Calculated properties

Compound & Symmetry & System & Theory & Theoretical band gap [eV] & experiment \\
\hline
monoclinic PtHfSe$_4$ & No. 10 & - & DFT-HSE06 & 0.54 & - \\
orthorhombic B$_3$N$_2$P & No. 44 & +4.5% shear strain between [001] and [100] & GW (G0W0 from PBE) & 1.76 & - \\
trigonal germanium diselenide & No. 154 & - & DFT-HSE06 & 1.68 & GeSe2 (P21/c): band gap 2.74 eV (at an unstated temperature) \\
rhombohedral ordered ZnIn$_{0.5}$Al$_{1.5}$O$_4$ & No. 166 & - & DFT-PBE & 2.84 & - \\
orthorhombic ordered Hf$_{0.25}$Zr$_{0.75}$S$_2$ & No. 38 & - & HSE06@PBE & 1.93 & - \\
rhombohedral NbNaN$_2$ & No. 166 & -1% uniaxial strain along [1-100] & PBE0@PBE & 2.64 & - \\
monoclinic Ni$_3$PtGeSi$_3$ & No. 6 & +2.4% uniaxial strain along [010], other dimensions held & DFT-PBEsol & 0.00 & - \\
MgZnO2 & P3m1 & - & DFT-PBE & 1.72 & Mg0.5Zn0.5O (alloy): band gap 4.5 eV (film, metastable solid solution) \\
ordered InSe$_{0.5}$S$_{0.5}$ & - & 2D sheet & DFT-PBE & 1.64 & - \\
Zn6S5Se & P3m1 & - & GLLB-SC & 2.90 & - \\
β-tin silicon & No. 141 & - & r2SCAN+D3(BJ) & 0.00 & Si (diamond structure, Fd-3m): band gap 1.11 eV \\
CdZn4SSe4 & Imm2 & +3.6% shear strain between [001] and [100] & PBE0@PBE & 2.78 & - \\
TiTaNb2N4 & P3m1 & +3% biaxial strain in the (0001) plane, other dimensions held & r2SCAN+D3(BJ) & 0.00 & - \\
ordered W$_{0.5}$Mo$_{0.5}$S$_2$ & - & 2D sheet, +2.25% biaxial strain in its plane & DFT (LDA) & 1.46 & - \\
tetragonal LiBaTeF & No. 129 & - & PBE0@PBE & 4.06 & - \\
periclase (magnesia) & - & at 6 GPa & PBE0@PBE & 7.68 & MgO (Fm-3m) at ambient pressure: band gap 7.8 eV \\